crystal & case & method & work function [eV] & observed \\
\hline
Y2C electride (10-11) & 15.2 Å film & optB86b-vdW & 2.98 & Y2C (R-3m): work function = 2.9 eV (polycrystal, photoelectron spectroscopy) \\